First-principles data

Crystal	Symmetry	Method	Spin moment of Mn [μB]	experimental value
wolframite-type MnMoO4	P2/c	PBE0	4.15	-
h-LuMnO3	No. 185	revPBE	3.10	ordered moment 3.7 μB (hexagonal, for Mn, 4.2 K)
orthorhombic MnGeO3	No. 61	PBE+U	4.22	ordered moment 4.27 μB (orthorhombic, for Mn, 1.1 K, Mn II site)
hexagonal Mn5Si3	No. 193	revPBE+D3	1.71	ordered moment 2.3 μB (for Mn, the largest of the sites' moments)
Cu2Sb-type Mn2Sb	-	r²SCAN	4.25	ordered moment 2.13 μB (single crystal, for Mn, single-crystal neutron diffraction extrapolated to 0 K)
triclinic lanthanum copper manganese sulfide (La4Cu6MnS10)	No. 2	HSE	4.44	-
L21 Cu2MnIn	-	r²SCAN	3.99	-
NaMnF3	Pnma	BEEF-vdW	4.24	-
Nowotny chimney-ladder Mn15Si26	-	DFT-LDA	0.00	-
half-Heusler MnIrSn	-	BLYP	3.56	-
rhodochrosite (MnCO3)	-	r2SCAN+rVV10	4.25	ordered moment 5 μB (calcite, for Mn)
ZnMn2O4	I41/amd	HSEsol	3.27	-
helvine (Be3Mn4Si3O12S)	-	vdW-DF-cx	3.90	-
β-MnS	No. 216	GGA-PBE	3.83	ordered moment 5 μB (β, zinc blende, for Mn)
MnGa4	Im-3m	PBE+D3	1.10	ordered moment 0.8 μB (for Mn, at 1.5 K, by neutron powder diffraction, on a polycrystal)
hexagonal barium manganese oxide (BaMnO3)	No. 186	SCAN	2.31	BaMnO3 (hexagonal, P63/mmc): ordered moment 3 μB (for Mn, 1.8 K)